{"formula": "InGaAlP3", "sg": "No. 8", "xc": "DFT-LDA", "directionally averaged hole effective mass (harmonic mean) [m_e]": 0.245}
{"formula": "H2HgSnO4", "sg": "No. 26", "case": "+2% equibiaxial strain in (001), other strain components zero", "xc": "DFT (PBEsol)", "strain energy per atom [meV per atom]": 5.422, "direction-averaged in-plane stress σip (positive for tension) [GPa]": 4.290}
{"formula": "cubic SrZrO3", "xc": "HSEsol", "calculated energy band gap [eV]": 4.79}
{"formula": "TiMoN2", "sg": "R-3m", "xc": "DFT-LDA", "electronic DOS in a window of about ±0.2 eV centered on the Fermi energy [states/eV per atom]": 0.537, "Fermi velocity averaged over the Fermi surface [10⁵ m/s]": 5.515}
{"formula": "SrMgGe", "sg": "No. 216", "xc": "GW (G0W0 from PBE)", "calculated energy band gap [eV]": 1.19}
{"formula": "ZrNbN2", "sg": "No. 123", "case": "-3.6% equibiaxial strain in (110), other strain components zero", "xc": "DFT (PBE)", "mean nearest-neighbour (NN) spacing [Å]": 2.170, "smallest first-neighbour distance of nitrogen [Å]": 2.170, "distance from nitrogen to the furthest atom in its first coordination sphere [Å]": 2.251}
{"formula": "TiO2-II", "xc": "PBE0", "calculated energy band gap [eV]": 4.85, "experimental value": "TiO2 (Pbcn): optical gap 3.18 eV (nanostructure, roughly, taken as an indirect gap, at an unstated temperature, by EELS and diffuse reflectance, on a nanocrystalline powder)"}
{"formula": "AlTi2VO8", "sg": "I-4", "xc": "PET-MAD-S 1.6 (machine-learned potential)", "mean atomic volume [A^3/atom]": 9.4}
{"formula": "TiGePTe2", "case": "sheet", "xc": "DFT (PBEsol)", "electronic DOS in a window of about ±0.2 eV centered on the Fermi energy [states/eV per atom]": 0.455}
{"formula": "Ga4N3Cl3", "case": "sheet", "xc": "DFT-LDA", "calculated energy band gap [eV]": 2.28}
{"formula": "wurtzite MgTe", "case": "(11-20)-plane biaxial strain: +1%", "xc": "DFT (PBEsol)", "static dielectric constant": 8.0, "experimental value": "unstrained MgTe (β, wurtzite, P63mc): static permittivity 6.1"}
{"formula": "LiAu2", "sg": "No. 65", "xc": "DFT (PBEsol)", "E_form [eV atom⁻¹]": -0.30}